[OFR2] Hf3 Sn1 (#221): average volume per atom = 21.0 Å^3/atom
[r²SCAN-L] Cr5 Mg1 S8 (#216): E_f = -1.02 eV atom⁻¹
[LDA] Mn1 O6 Sc2 Ti1 (#146) (remark: doubtful: it includes the strain energy of another functional's geometry): E_f = -3.44 eV atom⁻¹
[HSE06] Mo1 Si2 V2 (#127) (remark: without LO-TO splitting): ω_max(Γ) = 517 cm-1
[OFR2] ZrAgSi2 (P4/nmm): calculated band gap = 0.00 eV
[PBEsol] Cr1 Ni1 Pd1 Pt1 (#10), (010) biaxial strain, ε = -0.8%: net spin moment = 0.00 μB per atom
[r2SCAN] Ni1 Si7 V1 W3 (#25) (remark: doubtful: it includes the strain energy of another functional's geometry): E_f = 0.09 eV atom⁻¹
[HSE06] Pb2NiWO6 (C2/m): net spin moment = 0.20 μB per atom
[PET-MAD-S 1.6+D3(BJ) (machine-learned potential)] Bi1 P1 Sr2 Zn1 (#36): bulk modulus B_0 = 43 GPa
[PBEsol] CrMnPt4Al2 (P4/mmm) (remark: not the ground state; doubtful): MAE (positive for easy axis) = -0.151 meV/atom, MAE density (easy axis if positive) = -1.709 MJ/m³
[r2SCAN] rock-salt TiC (Fm-3m): average volume per atom = 10.2 Å^3/atom [measured: volume 10.13 Å³/atom (diffraction)]
[r²SCAN+rVV10] Pb3O4 (Pbam): calculated lowest direct bandgap = 1.907 eV
[RPA@r²SCAN] Li1 N3 (#166) (remark: doubtful: it includes the strain energy of another functional's geometry): E_f = 0.00 eV atom⁻¹ [measured: Li1 N3 (C2/m): formation enthalpy 10.8 kJ/mol (298 K)]
[EV93] C1 Ge6 Pb3 (#160): density of states within about 0.2 eV of the Fermi energy = 0.406 states/eV per atom
[BEEF-vdW] Cu1 Ge1 P2 (#25) (remark: doubtful: it includes the strain energy of another functional's geometry): energy relative to the I-42d ordering = -20.00 meV/atom
[HSE06] O6 Sn1 Sr1 Zr2 (#146), pressurized to 8 GPa: lattice parameter along the a axis = 5.669 angstrom, c-axis lattice parameter = 14.59 angstrom, crystal density = 5.947 g/cm^3, ⟨d_NN⟩ = 2.103 angstrom, minimum first-shell distance around Sn = 2.280 angstrom, first-shell Sn bond distance (max.) = 2.280 angstrom
[HSEsol] Na2 O6 Se1 Zr1 (#148): calculated band gap = 3.39 eV
[r2SCAN] Co2 In2 Pd3 (#12): net spin moment = 0.57 μB per atom
[r²SCAN+D3(BJ)] F2 O1 (#225): density of states within about 0.2 eV of the Fermi energy = 1.868 states/eV per atom, mean Fermi velocity ⟨v_F⟩ = 1.351 10⁵ m/s, ΔE (vs. Pnma phase) = 1465 meV/atom
[SevenNet-l3i5 (machine-learned potential)] BaAl2Zr2O8 (P-3): average volume per atom = 18.4 Å^3/atom
[r2SCAN] Co1 Fe2 Si1 (#225) (remark: doubtful): E_f = -0.16 eV atom⁻¹
[HSE06] Au1 Ba5 Zn4 (#123), [100] axis strained uniaxially by -1.5%: calculated band gap = 0.00 eV
[PBEsol] Ba1 Ga2 Hf1 O6 (#148): θ_D^el = 373.0 K
[PBEsol+DMFT] Mn1 Ru2 Y2 (#71): calculated band gap = 0.00 eV
[PBEsol+D3] Al2 C1 S1 (#122): E_f = -0.63 eV atom⁻¹
[LAK] LaFeGa5 (P4/mmm) (remark: not the ground state; doubtful: it includes the strain energy of another functional's geometry): E_f = -0.18 eV atom⁻¹
[TASK] RbTlLi2Cd2Te4 (C222): electron effective mass = 0.55 mₑ
[LAK] Ta2PdNiSi4 (Pm): reflectance at 589 nm = 50.12 %, real refractive index (589 nm) = 3.582, imaginary part of the refractive index at 589 nm = 2.781, real refractive index (193 nm) = 2.180, imaginary part of the refractive index at 193 nm = 2.586
[v2-sregTM] Mo1 Ti3 (#74) (remark: doubtful: the average over energy may be far from the value at the Fermi level itself, and can even change the other way): density of states within about 0.2 eV of the Fermi energy = 1.165 states/eV per atom
[PET-OMat-S (machine-learned potential)] La1 P2 Pt2 Sr1 (#164) (remark: without LO-TO splitting): ω_max(Γ) = 276 cm-1
[HLE16] Ag1 Cd1 Cu1 Se2 Si1 Te2 (#5) (remark: doubtful): hole effective mass (harmonic mean over directions) = 0.711 mₑ
[PBEsol] Ag2 Sm1 Zn1 (#166): crystal density = 8.339 g/cm^3, ⟨d_NN⟩ = 2.774 angstrom, lattice parameter along the a axis = 4.523 angstrom, c-axis lattice parameter = 14.55 angstrom, shortest interatomic distance involving Ag = 2.684 angstrom